{"compound": "HfRh2Cu", "space_group": "P4/mmm", "method": "r²SCAN", "volume [A^3/atom]": 14.6}
{"compound": "Mg4GeS5", "space_group": "I4", "method": "GGA-PBEsol", "volume [A^3/atom]": 17.9}
{"compound": "Ca2RuZnO6", "space_group": "I4/m", "method": "HSE", "volume [A^3/atom]": 11.4}
{"compound": "InGa2PBi2", "space_group": "I-4m2", "method": "GGA-PBEsol", "volume [A^3/atom]": 29.3}
{"compound": "BeCd3Se2Te2", "space_group": "Cmm2", "method": "r²SCAN", "volume [A^3/atom]": 28.5}
{"compound": "gittinsite (CaZrSi2O7)", "method": "MACE-MPA-0 (machine-learned potential)", "volume [A^3/atom]": 12.9, "lab value": "volume = 12.38 Å³/atom (diffraction)"}
{"compound": "AlB3N4", "space_group": "Cm", "system": "-0.8% strain applied along the [100] axis", "method": "rev-vdW-DF2", "volume [A^3/atom]": 8.5}
{"compound": "WTiPd4", "space_group": "P4/mmm", "method": "SOGGA", "volume [A^3/atom]": 14.6}
{"compound": "ZnAlAsS", "space_group": "R3m", "system": "under biaxial strain of -2.4% in the (0001) plane", "method": "MACE-MPA-0 (machine-learned potential)", "volume [A^3/atom]": 21.2}
{"compound": "IrSbP", "space_group": "P21/c", "system": "under biaxial strain of +1.5% in the (001) plane", "method": "GGA-PBEsol", "volume [A^3/atom]": 18.8}
{"compound": "CaRhAlSi2", "space_group": "I-4m2", "method": "LAK", "volume [A^3/atom]": 17.2}
{"compound": "2H-CuAlO2", "system": "under biaxial strain of -1% in the (11-20) plane", "method": "GGA-PBEsol", "volume [A^3/atom]": 9.9, "lab value": "unstrained CuAlO2 (P63/mmc): volume = 9.99 Å³/atom (diffraction)"}
{"compound": "PtIr2Cu", "space_group": "P4/mmm", "method": "r2SCAN+rVV10", "volume [A^3/atom]": 13.8}
{"compound": "W5Mo", "space_group": "P-3m1", "method": "SCAN+rVV10", "volume [A^3/atom]": 15.6}
{"compound": "NaLiSrBr4", "space_group": "Cm", "system": "at 3 GPa", "method": "GGA-PBEsol", "volume [A^3/atom]": 26.0}
{"compound": "Sc3Pt2Al", "space_group": "Immm", "system": "under biaxial strain of -1% in the (001) plane", "method": "HSE", "volume [A^3/atom]": 18.7}
{"compound": "CdPbSe2", "space_group": "Pmc21", "method": "GGA-PBEsol", "volume [A^3/atom]": 31.7}
{"compound": "Ti3ReNi2", "space_group": "P4/mmm", "system": "+3% strain applied along the [100] axis", "method": "HSE", "volume [A^3/atom]": 14.1}
{"compound": "MgHfAs2", "space_group": "R-3m", "method": "r²SCAN", "volume [A^3/atom]": 20.5}
{"compound": "GeZr2O6", "space_group": "Cm", "method": "r²SCAN", "volume [A^3/atom]": 12.5}
{"compound": "Cd8SSe7", "space_group": "P3m1", "method": "GGA-PBEsol", "volume [A^3/atom]": 27.7}
{"compound": "CaLaAl2Si2", "space_group": "C2/m", "method": "r²SCAN", "volume [A^3/atom]": 22.8}
{"compound": "CaCo2Si2", "space_group": "I4/mmm", "method": "BEEF-vdW", "volume [A^3/atom]": 15.1}
{"compound": "CsIrS2", "space_group": "P-3m1", "method": "r2SCAN+SOC", "volume [A^3/atom]": 22.8}
{"compound": "In4AuSbAs4", "space_group": "Imm2", "method": "MACE-MPA-0 (machine-learned potential)", "volume [A^3/atom]": 29.9}
{"compound": "ZrAgGa2", "space_group": "P4/mmm", "method": "HSE", "volume [A^3/atom]": 17.6}
{"compound": "BeZn4S5", "space_group": "I-4m2", "system": "under biaxial strain of +1.2% in the (001) plane", "method": "GGA-PBEsol", "volume [A^3/atom]": 18.3}
{"compound": "Ar", "space_group": "Pm-3n", "method": "SevenNet-l3i5+D3(BJ) (machine-learned potential)", "volume [A^3/atom]": 36.0}
{"compound": "Sr2AuSb", "space_group": "I4/mmm", "method": "WC", "volume [A^3/atom]": 29.4}
{"compound": "Mg2PbSiPAs3", "space_group": "P1", "method": "SevenNet-0 (machine-learned potential)", "volume [A^3/atom]": 26.7}
{"compound": "TaNb2N3", "space_group": "Cm", "method": "BEEF-vdW", "volume [A^3/atom]": 11.0}
{"compound": "NaLi2YP2", "space_group": "P-3m1", "method": "PBEsol+SOC", "volume [A^3/atom]": 17.2}